DFT results

Task: estimate the GW (G0W0@r²SCAN) result for cubic double perovskite Sr2ZnMoO6.
Answer: calculated smallest direct band-gap energy Eg,dir 3.99 eV, quasiparticle residue at the top of the valence band 0.76, spectral weight of the quasiparticle peak at the CBM 0.78, calculated Eg^SOC 3.71 eV and calculated min. direct gap (incl. SOC) 3.99 eV
Experimentally, Sr2ZnMoO6 (I4/m) has a band gap of 2.7 eV (powder, diffuse reflectance).

Q: What does HSE06 give for Cs2CeF6 [#164]?
A: The calculated smallest direct band-gap energy Eg,dir is 5.48 eV, the calculated Eg^SOC is 5.29 eV and the calculated min. direct gap (incl. SOC) is 5.29 eV.

Q: What does r2SCAN give for Rb2HgF8 [#12]?
A: The calculated smallest direct band-gap energy Eg,dir is 1.06 eV and the calculated Eg^SOC is 1.02 eV.

Task: estimate the HSE06 result for KTl2CeOF5 [#107].
Answer: calculated smallest direct band-gap energy Eg,dir 4.47 eV, calculated Eg^SOC 4.27 eV and calculated min. direct gap (incl. SOC) 4.27 eV

Task: estimate the HSE06 result for magnesium metatitanate [#2].
Answer: calculated smallest direct band-gap energy Eg,dir 5.32 eV and calculated Eg^SOC 5.25 eV
When MgTiO3 (R-3) is measured, the band gap is 3.7 eV (298 K). When MgTiO3 (geikielite, R-3) is measured, the band gap is 3.7 eV.

Q: What does HSE06 give for RbH2BrF8 [C2/m]?
A: The calculated smallest direct band-gap energy Eg,dir is 5.10 eV, the calculated Eg^SOC is 4.92 eV and the calculated min. direct gap (incl. SOC) is 4.96 eV.

Task: estimate the HSE06 result for lithium ferrite [#212].
Answer: calculated smallest direct band-gap energy Eg,dir 3.34 eV

Task: estimate the HSE06 result for KCa3SbO6 [#167].
Answer: calculated smallest direct band-gap energy Eg,dir 4.93 eV, calculated Eg^SOC 4.81 eV and calculated min. direct gap (incl. SOC) 4.93 eV